Computed values

According to evGW0, MgNb2O6 [Pbcn] has a calculated band gap of 5.86 eV. Measurements on it find an optical gap of 4.2 eV (single crystal, 15 K, optical absorption edge).

At the DFT (r2SCAN) level, SrDyCuSe3 [Pnma] (remark: 4f levels left out) shows a calculated band gap of 1.33 eV. As measured, SrDyCuSe3 (Pnma) has a smallest direct gap of 2.14 eV (powder, optical absorption).

At the B3LYP level, HfSn15O32 [Fmmm] shows a calculated band gap of 3.05 eV.

According to hybrid DFT (HSE06), PtCr2O8 [C2/m] has a calculated band gap of 2.11 eV.

At the hybrid DFT (HSE06) level, Ca2BN [Cmcm] shows a calculated band gap of 0.00 eV.

At the r2SCAN+D4 level, Cu2MoBr6 [R-3] shows a calculated band gap of 0.00 eV.

At the HSE06+D3 level, KDyTe2 [R-3m] (remark: 4f levels left out) shows a calculated band gap of 1.75 eV.

According to hybrid DFT (HSE06), PbAs2O4 [P2_1/c] has a calculated band gap of 3.93 eV.

According to r2SCANh, Zn8Ta7O24(AsO4) [Cm] has a calculated band gap of 5.01 eV.

According to GW (G0W0 from HSE06), ordered Mg0.75Zn0.25S [P-43m] (start: HSE06) has a calculated band gap of 5.18 eV.

At the DD-RSH-CAM with spin-orbit coupling level, ordered BeGeAs1.5P0.5 [C2] shows a calculated band gap of 1.24 eV.

At the hybrid DFT (HSE06) level, Ba3Sc2Cr2As2O5 [I4/mmm] shows a calculated band gap of 0.00 eV.

At the DFT (r2SCAN) level, LiMgAs [F-43m] shows a calculated band gap of 1.76 eV.

According to r2SCAN+rVV10, Mg2CdTeSe2 [P6_3mc] has a calculated band gap of 1.58 eV.

At the hybrid DFT (HSE06) level, Ca4N2S [I4_1/amd] shows a calculated band gap of 2.12 eV.

At the hybrid DFT (HSE06) level, LaMoO4 [I41/a] shows a calculated band gap of 1.74 eV.

According to r2SCANh, Sr7Mg16PdP16 [Cm] (no spin) has a calculated band gap of 0.16 eV.

According to hybrid DFT (HSE06), HfSe3 [P2_1/m] has a calculated band gap of 0.95 eV. In the lab, it shows an optical gap of 1.02 eV (ZrSe3 type, diffuse reflectance spectroscopy).

According to HSE06+D3, CuAuInGaSe4 [I-4] has a calculated band gap of 0.69 eV.

According to hybrid DFT (HSE06), orthorhombic perovskite CsSrCl3 has a calculated band gap of 6.76 eV.

At the r2SCAN+rVV10 level, Ag8Au3 [C2/m] shows a calculated band gap of 0.00 eV.

According to r2SCAN+rVV10, Li2HfSe2S [Immm] has a calculated band gap of 1.13 eV.

According to DFT (r2SCAN), CaNiGe [P4/nmm] has a calculated band gap of 0.00 eV.

At the DD-RSH-CAM with spin-orbit coupling level, Sr3Ga4O9 [P-1] shows a calculated band gap of 6.65 eV.